{"formula": "In₅P₂As₃", "sg": "#44", "lab value": "In5P2As3 (alloy, F-43m): band gap = 0.79 eV (film, 77 K, photoluminescence)", "xc": "HSE06", "theoretical band gap [eV]": 0.71}
{"formula": "HgZnTe2", "sg": "Pm", "xc": "PBEsol", "theoretical band gap [eV]": 0.00}
{"formula": "LaAlH₆", "sg": "#166", "case": "biaxially strained by +1% in the (0001) plane", "xc": "GW (G0W0 from PBE)", "theoretical band gap [eV]": 3.71}
{"formula": "RbKH4N2", "sg": "Pm", "case": "-0.75% uniaxial strain along [100]", "xc": "PBE+D3(BJ)", "theoretical band gap [eV]": 2.34}
{"formula": "Sc₅Al₃N₈", "sg": "#156", "xc": "PBE0", "theoretical band gap [eV]": 3.27}
{"formula": "Al₄PSb₃", "sg": "#25", "case": "biaxially strained by +1% in the (001) plane", "xc": "HSE06@PBE", "theoretical band gap [eV]": 1.21}
{"formula": "phosphorus(III) iodide", "sg": "#148", "xc": "rev-vdW-DF2", "theoretical band gap [eV]": 1.90}
{"formula": "Sr2ZrTiO6", "sg": "Amm2", "case": "at 2 GPa", "xc": "PBEsol", "theoretical band gap [eV]": 2.69}
{"formula": "Pd₄GeSi₃", "sg": "#6", "xc": "PBE", "theoretical band gap [eV]": 0.00}
{"formula": "Cu₄Sc₃GaO₈", "sg": "#164", "xc": "PBEsol", "theoretical band gap [eV]": 1.04}
{"formula": "SnCdO₂", "sg": "#36", "xc": "LDA", "theoretical band gap [eV]": 0.24}
{"formula": "LiAg₂In", "sg": "#225", "case": "using the LiAg₂Ge cell parameters", "xc": "PBE", "theoretical band gap [eV]": 0.00}
{"formula": "In3AlN4", "sg": "Cm", "case": "-0.75% biaxial strain in the (001) plane", "xc": "HSE06@PBE", "theoretical band gap [eV]": 1.36}
{"formula": "Ga₈P₇As", "sg": "#8", "case": "using the In₈P₇As cell parameters", "xc": "r²SCAN", "theoretical band gap [eV]": 0.21}
{"formula": "Ge₉Si", "sg": "#160", "xc": "PBE+D3(BJ)", "theoretical band gap [eV]": 0.21}
{"formula": "Y₂GaSn₂Bi", "sg": "#38", "xc": "r²SCAN", "theoretical band gap [eV]": 0.00}